Computed values

Compound & Space group & System & Functional & Remark & Result & experimental value \\
\hline
Zn2HgS3 & Cmc21 & - & rev-vdW-DF2 & doubtful: it includes the strain energy of another functional's geometry & E_form -0.65 eV per atom & - \\
rhombohedral Ca3Ni7Si2 & No. 166 & - & GGA-PBEsol & - & stiffness matrix element C33 216.0 GPa; stiffness matrix element C44 55.88 GPa; Poisson's ratio (Voigt–Reuss–Hill average) 0.291; aggregate compressional wave velocity V_P 5.713 km/s; S-wave velocity of the polycrystalline material 3.103 km/s; elastic Debye temperature θ_D 424.5 K & - \\
MgPd2As & - & (001) surface slab, thickness: approx. 8 Å, indexing: ordered cell, substitution: In for outermost Mg & HSE06 & - & computed band gap 0.00 eV & - \\
trigonal CdI2 & No. 164 & - & DD-RSH-CAM & - & computed largest eigenvalue gap in the neighborhood of the Fermi level 3.855 eV; computed E_LUMO − E_HOMO 3.855 eV & CdI2 (4-layer polytype, P-3m1): band gap 3.1 eV (film, 150 nm, 295 K, optical absorption) \\
monoclinic Mg2Al3GaO8 & No. 8 & - & r²SCAN & - & static ε_r 8.8 & - \\
(001)-oriented cubic V4CuTe8 surface & No. 216 & 10.7 Å thick film & PET-OMat-S (machine-learned potential) & - & surface energy γ 0.30 J/m² & - \\
(001)-oriented tetragonal V3Cu2 surface & No. 139 & 20.6 Å thick film & optB86b-vdW & doubtful: it includes the strain energy of another functional's geometry & surface energy γ 2.24 J/m² & - \\
(110)-oriented monoclinic PbCO2Cl surface & No. 12 & 12.4 Å thick film & HSE06 & - & EA 2.96 eV & - \\
tetragonal SrLaRu2Si2 & No. 99 & neutral ruthenium-on-lanthanum antisite (RuLa), supercell of 24 atoms & BEEF-vdW & - & density of states within about 0.4 eV of the Fermi energy 0.746 states/eV per atom & - \\
(001)-oriented tetragonal Rh2ZnIn5 surface & No. 84 & 7.1 Å thick film & r²SCAN & - & density of states within about 0.2 eV of the Fermi energy 0.478 states/eV per atom & - \\
monoclinic SrLiBiTe3 & No. 11 & - & MACE-MPA-0 (machine-learned potential) & - & E_form -0.92 eV per atom & - \\
HfPd5In4 & P4/mmm & (110) surface, 9.4 Å film & HSE06 & doubtful & density of states within about 0.2 eV of the Fermi energy 0.301 states/eV per atom & - \\
(110)-oriented monoclinic Pd2Au6Al surface & No. 12 & 5.8 Å thick film & GGA-PBEsol & - & WF 4.89 eV & - \\
tetragonal CaY2Zn2 & No. 127 & - & HSE06 & - & computed band gap 0.00 eV & - \\
(001)-oriented cubic PoSe3 surface & No. 229 & 11.7 Å thick film & SCAN+rVV10 & doubtful: it includes the strain energy of another functional's geometry & surface energy γ 0.33 J/m² & - \\
orthorhombic Sc3NiCu2 & No. 65 & neutral scandium-on-nickel antisite (ScNi), supercell of 24 atoms & r²SCAN & - & average nearest-neighbor outward relaxation at the defect site 0.183 angstrom; largest displacement magnitude among host-lattice atoms 0.255 angstrom & - \\
monoclinic Li2MnI5 & No. 8 & neutral lithium vacancy (VLi), pure-element reservoirs, 32-atom supercell & GGA-PBEsol & - & formation energy 2.86 eV & - \\
BaZnGa & P63/mmc & (11-20) surface, 8.7 Å film & HSE06 & - & computed band gap 0.00 eV & - \\
orthorhombic MgCd2Zn2S5 & No. 44 & - & GGA-PBEsol & - & minimum optical phonon frequency ω_min at the Γ point (imaginary modes negative) 42.98 cm-1 & - \\
Y3Cu2Ga9 & C2/m & Al substituting for Ga (6-fold site), 1 in 18 & LDA & doubtful: the cells may differ in a second way, such as a distortion that only some of them made, so their differences needn't come from the stated change & density of states within about 0.4 eV of the Fermi energy 0.330 states/eV per atom & - \\
orthorhombic Y4CuSn8 & No. 25 & substitutional hafnium on the yttrium site (HfY) (site 3 of 4), 1 out of 8 & r²SCAN & - & energy of substitution 1.43 eV & - \\
triclinic HgI2Cl & No. 1 & substitutional tellurium on the iodine site (TeI) (site 3 of 4), 1 out of 16 & r2SCAN+D3(BJ) & - & energy of substitution 1.32 eV & - \\
trigonal TiRhP & No. 157 & substitutional selenium on the phosphorus site (SeP) (next to 6 Rh and 3 Ti), 1 out of 9 & HSE06 & - & density of states within about 0.4 eV of the Fermi energy 0.349 states/eV per atom & - \\
(010)-oriented orthorhombic Co2Pd2Ni3 surface & No. 44 & 8.8 Å thick film & EAM (force field) & - & surface energy γ 1.81 J/m² & - \\
Pt2S3Se & - & neutral S vacancy (site 1 of 3) in a sheet, 36-atom cell & optPBE-vdW & doubtful & ionization energy 5.78 eV & - \\
tetragonal La2NbIr4Ge3 & No. 115 & neutral germanium vacancy (VGe) (4-fold site), supercell of 30 atoms & N12 & - & density of states within about 0.4 eV of the Fermi energy 0.672 states/eV per atom & - \\
(10-10)-oriented hexagonal AuRhO2 surface & No. 194 & 5.3 Å thick film & HISS+SOC & doubtful: it includes the strain energy of another functional's geometry & surface energy γ 1.23 J/m² & - \\
(010)-oriented orthorhombic Ga5Ge surface & No. 65 & 17.9 Å thick film & r²SCAN & - & surface energy γ 0.60 J/m² & - \\
NiAs-type IrSn & P63/mmc & (110) surface, 10.4 Å film & r²SCAN & - & surface energy γ 1.32 J/m² & - \\
(100)-oriented orthorhombic TiBi2 surface & No. 70 & 8.6 Å thick film & rev-vdW-DF2 & doubtful: it includes the strain energy of another functional's geometry & surface energy γ 0.79 J/m² & - \\
scheelite-type CaMoO4 & - & substitutional gallium on the calcium site (GaCa), 1 out of 4 & LDA & doubtful: it includes the strain energy of another functional's geometry & energy of substitution 5.97 eV & - \\
hexagonal MgIn2P2 & No. 194 & substitutional tin on the phosphorus site (SnP), 1 out of 16 & SG4 & - & density of states within about 0.4 eV of the Fermi energy 0.146 states/eV per atom & - \\